Crystal; Symmetry; System; Method; Remark; ω_max(Γ) [cm⁻¹]; measured
Mg4TaO5; #87; -; PET-OMat-S (machine-learned potential); without LO-TO splitting; 505; -
LaZnSi; #187; +1% biaxial strain in the (0001) plane; r2SCAN; without LO-TO splitting; 305; -
Li3NbSe2Te2; #35; -; HSE06; without LO-TO splitting; 391; -
Li3WO3F3; R3; -; PET-OMat-S+D3(BJ) (machine-learned potential); without LO-TO splitting; 890; -
HfSiS4; #141; -; MACE-MPA-0 (machine-learned potential); without LO-TO splitting; 521; -
ordered Ga0.5Al0.5As; #166; -; HSE06; without LO-TO splitting; 223; -
Rb2Pt; #225; -; PBEsol; without LO-TO splitting; 78; -
ScGe; Cmcm; -; PBEsol; without LO-TO splitting; 267; -
Nb2GaC MAX phase; P63/mmc; +2.4% biaxial strain in the (11-20) plane; HSE06; without LO-TO splitting; 665; -
Cu3AsS4; P-43m; +0.8% biaxial strain in the (001) plane; HSE06; without LO-TO splitting; 352; -
ordered Cd0.75Hg0.25Te; #115; -; PBEsol; without LO-TO splitting; 155; -
Th2N2Se; #164; +2% uniaxial strain along [1-100]; r2SCAN; without LO-TO splitting; 495; -
InAl6P7; R3m; -; r2SCAN; without LO-TO splitting; 486; -
CdHg2S3; #44; -; PBEsol; without LO-TO splitting; 285; -
CaCd2ZnSe4; #160; at 1 GPa; PET-MAD-S 1.6 (machine-learned potential); without LO-TO splitting; 264; -
ordered Si0.5Ge0.5; #156; -; PBEsol; without LO-TO splitting; 462; Si0.5Ge0.5 (diamond-type random alloy, Fd-3m): highest zone-centre phonon = 490 cm⁻¹ (film, 300 K, Raman scattering)
Pb3Hg2Se5; #160; -; optB88-vdW; without LO-TO splitting; 167; -
Mg3ZnS3Se; #156; -; PBEsol; without LO-TO splitting; 388; -
ordered AlAs0.5Sb0.5; #31; -; PET-MAD-S 1.6 (machine-learned potential); without LO-TO splitting; 362; -
MnCo2Pb3; Cmmm; on the lattice of MnCo2Sn3; r2SCAN; without LO-TO splitting; 262; -
Mg2PbSiSb4; #82; -0.8% biaxial strain in the (001) plane; PBEsol; without LO-TO splitting; 327; -
Hf2Si; I4/mcm; +2% uniaxial strain along [110]; PBEsol; without LO-TO splitting; 355; -
CaMnF6; #148; -; SevenNet-l3i5 (machine-learned potential); without LO-TO splitting; 594; -
Rh2NiCu4; I4/mmm; -; SevenNet-0 (machine-learned potential); "doubtful: it relaxed to a cell whose proportions differ from the given one's by over 8%; without LO-TO splitting"; 291; -
Ta2NbWS6; R3; -; r2SCAN; without LO-TO splitting; 442; -
NBrCl; #2; +2.4% biaxial strain in the (100) plane, other dimensions held; r2SCAN+D3(BJ); without LO-TO splitting; 2405; -
YScNi4Ga2; #187; -; PBEsol; without LO-TO splitting; 256; -
KTaAs2; I-42d; -; vdW-DF2; without LO-TO splitting; 268; -
RuRhZnSn; #216; -; HSE06; without LO-TO splitting; 211; -
TaNb3B4; Cm; -; PET-OMat-S (machine-learned potential); without LO-TO splitting; 596; -
HfSnSSe3; Cm; -; r2SCAN+D3(BJ); without LO-TO splitting; 300; -
Rb2SrCd2S4; #12; -2% biaxial strain in the (001) plane; r2SCAN; without LO-TO splitting; 302; -